Calculated properties

With PET-MAD-S 1.6 (machine-learned potential), we obtain for In2Al2BN5 [R3m] a volume of 11.5 Å³ per atom.
With DFT-LDA, we obtain for β-germanium tetrabromide ((001) in-plane biaxial strain of +1.5%) a volume of 31.2 Å³ per atom. Experimentally, unstrained GeBr4 (P21/c) has a volume of 34.68 Å³/atom (93 K, diffraction).
With EAM (force field), we obtain for PdAgCu2 [P4/mmm] a volume of 14.1 Å³ per atom.
With WC, we obtain for W3Al [Pm-3n] a volume of 15.3 Å³ per atom.
Calculations on SnGe7Si4 [P3m1] with GFN1-xTB (tight binding) yield a volume of 24.1 Å³ per atom.
With MACE-MPA-0 (machine-learned potential), we obtain for PbClI [F-43m] a volume of 35.7 Å³ per atom.
Calculations on GaB3N4 [C2/m] with rev-vdW-DF2 yield a volume of 10.0 Å³ per atom.
With PET-OMat-S (machine-learned potential), we obtain for cubic rubidium hexafluoromanganate(IV) a volume of 18.4 Å³ per atom. Experiment gives it a volume of 16.64 Å³/atom (diffraction).
With DFT (PBEsol), we obtain for YInN2 [Cm] a volume of 13.4 Å³ per atom.
With DFT (PBEsol), we obtain for Te11Se [C2] ((001) in-plane biaxial strain of -1%) a volume of 31.3 Å³ per atom.
Calculations on Bi2Se [P-3m1] ((10-10) in-plane biaxial strain of +1%) with GFN1-xTB (tight binding) (remark: doubtful: the cells may differ in a second way, such as a distortion that only some of them made, so their differences needn't come from the stated change) yield a volume of 29.2 Å³ per atom.
With PET-OMAD-S (machine-learned potential), we obtain for IrPt2 [Immm] ((001) in-plane biaxial strain of +3%) a volume of 15.2 Å³ per atom.
Calculations on ordered BaTiSe1.5Te1.5 [P-6m2] (pressurized to 2 GPa) with PET-OMAD-S (machine-learned potential) yield a volume of 26.5 Å³ per atom.
With DFT-LDA, we obtain for ordered InTa0.5Nb0.5O4 [I-4m2] a volume of 11.9 Å³ per atom.
Calculations on MgPbO2 [P4/nmm] (-0.8% [001] uniaxial strain) with PET-OMAD-S (machine-learned potential) yield a volume of 17.7 Å³ per atom.
Calculations on GeSi2O6 [C2] (-1% [001] uniaxial strain) with DFT (PBEsol) yield a volume of 13.0 Å³ per atom.
With PBE+D3, we obtain for ordered In0.4Ga0.6P0.2As0.8 [R3m] (pressurized to 6 GPa) a volume of 23.1 Å³ per atom.
Calculations on ErS (erbium monosulfide) [F-43m] ((001) in-plane biaxial strain of -0.75%) with DFT (PBE) yield a volume of 30.0 Å³ per atom. In the lab, unstrained ErS (Fm-3m) shows a volume of 20.15 Å³/atom (diffraction).
With PET-OMAD-S (machine-learned potential), we obtain for TaRu2 [Fd-3m] a volume of 15.1 Å³ per atom.
Calculations on Ba3ZrTi2O9 [P4mm] (-1% [001] uniaxial strain) with MACE-MPA-0+D3(BJ) (machine-learned potential) yield a volume of 13.6 Å³ per atom.
Calculations on PbSi5C3Ge3 [P3m1] with GFN1-xTB (tight binding) yield a volume of 17.7 Å³ per atom.
Calculations on Mn2FeNi3 [Cmmm] with DFT-LDA yield a volume of 10.1 Å³ per atom.
Calculations on Cu2CdGeO4 [I4mm] with DFT (PBEsol) yield a volume of 11.9 Å³ per atom.
With DFT (PBEsol), we obtain for LiBiZr2O6 [R3] a volume of 13.0 Å³ per atom.
Calculations on Ti2Sn3O10 [P-42_1m] with rigid-ion Morse (force field) yield a volume of 11.4 Å³ per atom.
Calculations on PdNiSi2 [Pmn21] (-1% uniaxial strain along [001]) with MACE-MPA-0 (machine-learned potential) yield a volume of 13.5 Å³ per atom.
Calculations on Al2AsN [P4/mmm] (-3% [100] uniaxial strain) with PBE+D3(BJ) yield a volume of 13.3 Å³ per atom.
Calculations on ZrWMo2S8 [Pmm2] (+1% uniaxial strain along [100]) with optB88-vdW yield a volume of 19.5 Å³ per atom.
With SevenNet-l3i5 (machine-learned potential), we obtain for Pb2HfTiO6 [Fm-3m] (+0.75% biaxial strain in the (001) plane) a volume of 13.5 Å³ per atom.
Calculations on TiO2 (titanium dioxide) [P6_3/mmc] with PET-OMAD-S (machine-learned potential) yield a volume of 24.1 Å³ per atom. When TiO2 (P42/mnm) is measured, the volume is 10.40 Å³/atom (diffraction).
With DFT (r2SCAN), we obtain for YSc4InN6 [Cm] a volume of 12.2 Å³ per atom.
With DFT (PBEsol), we obtain for half-Heusler TaFeSb [F-43m] a volume of 17.0 Å³ per atom.